Computed values

We ran HSE on NaPtAlO4 in Imma and found that its computed minimum direct energy gap is 3.73 eV.

When GdGaO3 in Pnma is calculated with HSE, the computed minimum direct energy gap is 5.67 eV.

When Ca<sub>5</sub>Bi<sub>2</sub>Te<sub>2</sub>S<sub>6</sub> in No. 164 is calculated with HSE, the computed minimum direct energy gap is 2.05 eV.

We ran HSE on AgMg<sub>2</sub>AlS<sub>4</sub> in No. 121 and found that its computed minimum direct energy gap is 3.73 eV and its computed band gap with SOC is 3.52 eV.

When Sr<sub>2</sub>SF<sub>2</sub> in No. 164 is calculated with HSE, the computed minimum direct energy gap is 4.64 eV.

We ran HSE on zinc blende ZnPo and found that its computed minimum direct energy gap is 0.54 eV and its computed band gap with SOC is 0.00 eV.

When AgCd<sub>2</sub>AlS<sub>4</sub> in No. 121 is calculated with HSE, the computed minimum direct energy gap is 2.53 eV.

When RbCu<sub>2</sub>VS<sub>4</sub> in No. 40 is calculated with HSE, the computed minimum direct energy gap is 2.23 eV and the computed band gap with SOC is 2.14 eV. As measured, it has a band gap of 1.45 eV (optical measurement).

We ran HSE on Sr2AuSb in Fm-3m and found that its computed minimum direct energy gap is 1.01 eV and its computed band gap with SOC is 0.68 eV.

When AgSbS in No. 62 is calculated with HSE, the computed minimum direct energy gap is 0.91 eV, the computed band gap with SOC is 0.80 eV, the ρ<sub>calc</sub> is 5.28 g/cm^3 and the energy above the lowest-energy combination of other phases is 15 meV per atom.

When Cu2Al2Te3Se in C2 is calculated with HSE06+D3, the computed minimum direct energy gap is 2.14 eV, the computed band gap with SOC is 1.98 eV, the ρ<sub>calc</sub> is 5.37 g/cm^3 and the energy above the lowest-energy combination of other phases is 13 meV per atom.

We ran r2SCAN0 on Sc<sub>2</sub>TiO<sub>5</sub> in No. 36 and found that its computed minimum direct energy gap is 6.21 eV, its ρ<sub>calc</sub> is 3.68 g/cm^3 and its energy above the lowest-energy combination of other phases is -4 meV per atom.

When Ag4Bi2O5 in Pnna is calculated with HSE, the computed minimum direct energy gap is 2.91 eV and the computed band gap with SOC is 2.75 eV.

We ran HSE on Na<sub>2</sub>MgSiO<sub>4</sub> in No. 7 and found that its computed minimum direct energy gap is 5.75 eV.

When Rb<sub>2</sub>Mn<sub>3</sub>O<sub>4</sub> in No. 15 is calculated with r2SCAN+U, the computed minimum direct energy gap is 1.54 eV.

When alpha-BiNbO<sub>4</sub> is calculated with HSE, the computed minimum direct energy gap is 4.47 eV. Experimentally, BiNbO4 (P-1) has a band gap of 3.36 eV (powder, diffuse reflectance).